compound; symmetry; system; lab value; theory; remark; theoretical minimum direct band gap [eV]
Ag₂I₄MoO₁₄; C2/c; on the r2SCAN structure; -; HSE06 hybrid DFT; -; 3.34
Ba₃Se₇Th; Imm2; on the r2SCAN+rVV10 structure; -; G₀W₀@HSE06; -; 2.57
fluorite CdF₂; Fm3̄m; -; smallest direct gap = 8.4 eV; revTPSS; -; 3.67
olivine-type GeMg₂Se₄; -; on the r2SCAN structure; band gap = 2.02 eV (orthorhombic, single crystal); an optimally tuned hybrid with spin-orbit coupling; -; 3.05
t-Te; -; on the r2SCAN+rVV10 structure; band gap = 0.33 eV; QSGW with the vertex; -; 0.59
B₅BaKO₉; P2₁/c; on the r2SCAN structure; -; PBE0; -; 7.58
NaSc(SeO3)2; Pnma; on the r2SCAN structure; optical gap = 5.5 eV (298 K, UV-vis diffuse reflectance); G₀W₀@r2SCAN, plus r2SCAN's shift by spin-orbit coupling; -; 6.64
yellow-phase CsI₃Pb; -; on the r2SCAN+rVV10 structure; -; DD-r2SCANH with spin-orbit coupling; -; 3.24
chalcopyrite AgInS₂; I4̄2d; -; band gap = 1.9 eV (chalcopyrite, direct, at unspecified low temperature, electroreflectance); B3LYP; -; 1.69
Cs2CuNbSe4; Fddd; -; -; HSEsol; -; 2.93
Ba₂In₂Se₅; Pbca; -; -; PBE0; -; 3.03
F₂S₃SnSr₂; Pnma; -; -; HSE06+D3; -; 3.28
BaGa₄Se₇; Pc; -; band gap = 2.73 eV; HSE06 hybrid DFT; -; 2.57
Cl₄Zr; P2/c; -; -; HSE06+D3; -; 4.87
thio-LISICON GeLi₄S₄; -; on the r2SCAN structure; band gap = 4.13 eV (orthorhombic); evGW0; -; 4.87
Ag₂BaS₄Sn; I222; on the r2SCAN structure; -; an optimally tuned hybrid with spin-orbit coupling; -; 2.36
galena (PbS); Fm3̄m; on the r2SCAN+rVV10 structure; smallest direct gap = 0.41 eV (rocksalt, 300 K, direct); HISS; -; 0.97
B2 BrCs; -; on the r2SCAN+rVV10 structure; band gap = 7.3 eV; G₀W₀@PBE; -; 7.08
diamond (C); -; on the r2SCAN structure; smallest direct gap = 7.3 eV (diamond); B3LYP; -; 7.45
spinel HgIn₂S₄; -; on the r2SCAN structure; smallest direct gap = 1.75 eV (optical reflection); r2SCAN0; -; 2.61
K₂S₅Sn₂; C2/c; -; -; r2SCAN meta-GGA; -; 2.06
wurtzite BeO; P6₃mc; on the r2SCAN structure; band gap = 10.6 eV; QSGW with the vertex; -; 11.61
monoclinic CuMnO₂; -; -; -; revPBE+D3; -; 0.76
Cu₂O₂Pb; C2/c; -; band gap = 1.7 eV (powder, optical measurement); HSEsol; -; 1.78
m-LaO₄V; -; on the r2SCAN structure; -; r2SCANh; -; 4.93
chalcopyrite AgAlS2; I-42d; on the r2SCAN structure; band gap = 3.13 eV (chalcopyrite); CAM-B3LYP; -; 6.03
rocksalt FNa; -; on the r2SCAN structure; band gap = 11.6 eV (NaCl structure); GLLB-SC; -; 12.42
O₅S₂Sm₂Ti₂; I4/mmm; -; band gap = 2.13 eV; HSEsol; 4f levels left out; 1.89
hexagonal Ce₂O₃; -; -; band gap = 2.4 eV (optical measurement); r2SCAN+D3; -; 0.49
Co₂Na₇O₆; C2/c; -; -; HSE06 hybrid DFT; -; 2.43
NaCl-type ILi; -; -; band gap = 5.9 eV; SCAN; -; 5.14
IrS₂; Pnma; on the r2SCAN structure; optical gap = 0.9 eV (298 K); G₀W₀@HSE06; -; 1.24